With AM05, we obtain for ordered Sc0.5Al0.5N (R-3m, No. 166) a volume per atom of 10 Å^3/atom. With MACE-MPA-0 (machine-learned potential), we obtain for cesium peroxide (CsO) (Immm, No. 71) (at 1 GPa) a volume per atom of 27 Å^3/atom. Experiment gives CsO (Immm) at ambient pressure a volume of 26.11 Å³/atom (diffraction). Calculations on InCoTeSe (P3m1, No. 156) with PET-OMat-S (machine-learned potential) yield a volume per atom of 23 Å^3/atom. With DFT-LDA, we obtain for 1T-tin diselenide a volume per atom of 24 Å^3/atom. As measured, it has a volume of 25.64 Å³/atom (diffraction). With r²SCAN, we obtain for Ti5Ga4 (P63/mcm, No. 193) (-1.6% biaxial strain in the (0001) plane) a volume per atom of 16 Å^3/atom. As measured, unstrained Ti5Ga4 (P63/mcm) has a volume of 16.21 Å³/atom (diffraction). With MACE-MPA-0 (machine-learned potential), we obtain for V3Mn3Sn2 (Pm, No. 6) (+1% uniaxial strain along [010]) a volume per atom of 15 Å^3/atom. With GGA-PBE, we obtain for ordered Mg0.25Zn0.75O (I-42m, No. 121) (+0.75% biaxial strain in the (001) plane) a volume per atom of 12 Å^3/atom. With DFT-LDA, we obtain for TaVS5 (Pmm2, No. 25) a volume per atom of 20 Å^3/atom. Calculations on sulfur (S) (P3121, No. 152) with GGA-PBE (remark: doubtful) yield a volume per atom of 34 Å^3/atom. In the lab, S (Fddd) shows a volume of 25.32 Å³/atom (diffraction). Calculations on CaZnF2I2 (R-3m, No. 166) with PET-MAD-S 1.6+D3(BJ) (machine-learned potential) yield a volume per atom of 32 Å^3/atom. Calculations on GaAlNAs (R3m, No. 160) with DFT-LDA yield a volume per atom of 16 Å^3/atom. Calculations on marcasite-type osmium diphosphide (-1% uniaxial strain along [100]) with r²SCAN yield a volume per atom of 15 Å^3/atom. In experiments on unstrained OsP2 (Pnnm), the volume is 14.64 Å³/atom (diffraction). With GGA-PBE, we obtain for rock-salt niobium nitride a volume per atom of 11 Å^3/atom. Experimentally, it has a volume of 10.57 Å³/atom (diffraction). Calculations on RuPtNi2Al8 (C2, No. 5) with GGA-PBE yield a volume per atom of 15 Å^3/atom. With EAM (force field), we obtain for NiWMo2 (Cmm2, No. 35) (-1.6% uniaxial strain along [100]) a volume per atom of 15 Å^3/atom. Calculations on ordered CdS0.5Se0.5 (R3m, No. 160) with PBE+D3 yield a volume per atom of 27 Å^3/atom. With SevenNet-l3i5 (machine-learned potential), we obtain for Sr2MnVO6 (P4/mmm, No. 123) a volume per atom of 12 Å^3/atom. With PET-MAD-S 1.6+D3(BJ) (machine-learned potential), we obtain for GaB5N3Sb3 (C2, No. 5) a volume per atom of 18 Å^3/atom. With GGA-PBE, we obtain for wurtzite beryllium telluride (P63mc, No. 186) a volume per atom of 23 Å^3/atom. Calculations on BaCuB2O5 (C2) (+4.5% biaxial strain in the (001) plane) with PET-OMat-S (machine-learned potential) yield a volume per atom of 14 Å^3/atom. Experimentally, unstrained BaCuB2O5 (C2) has a volume of 13.04 Å³/atom (diffraction). With PET-OMat-S (machine-learned potential), we obtain for CuCr2Se4 (Fd-3m, No. 227) a volume per atom of 20 Å^3/atom. Experiment gives it a volume of 19.72 Å³/atom (293 K, diffraction). Calculations on W3Ge2Si4 (Fmm2, No. 42) (-0.8% biaxial strain in the (010) plane) with r²SCAN yield a volume per atom of 14 Å^3/atom. Calculations on In3GaP3As (Pmm2, No. 25) (-1.2% biaxial strain in the (001) plane) with PET-OMat-S+D3(BJ) (machine-learned potential) yield a volume per atom of 24 Å^3/atom. Calculations on Li2F (P-3m1, No. 164) with GGA-PBE yield a volume per atom of 12 Å^3/atom. Calculations on Ba2SrTi3O9 (P4mm) with GGA-PBE yield a volume per atom of 13 Å^3/atom. With rigid-ion Morse (force field), we obtain for Ti2GeO6 (C222, No. 21) a volume per atom of 18 Å^3/atom. Calculations on HfZr2TiO8 (I-4, No. 82) (+1% biaxial strain in the (001) plane) with MACE-MPA-0+D3(BJ) (machine-learned potential) yield a volume per atom of 11 Å^3/atom. Calculations on CaCd2P2 (P-3m1, No. 164) with r²SCAN yield a volume per atom of 22 Å^3/atom. When it is measured, the volume is 22.28 Å³/atom (diffraction). Calculations on SrCa6Cd (P4/mmm, No. 123) with GGA-PBEsol yield a volume per atom of 38 Å^3/atom. Calculations on Nb2Si6C5Ge3 (P3m1, No. 156) with rev-vdW-DF2 yield a volume per atom of 14 Å^3/atom. Calculations on ordered Ca0.25Ba0.75O2 (R-3, No. 148) with DFT-LDA yield a volume per atom of 16 Å^3/atom. Calculations on ordered Ga0.5Al0.5Sb (P3m1, No. 156) with PET-OMat-S (machine-learned potential) yield a volume per atom of 30 Å^3/atom.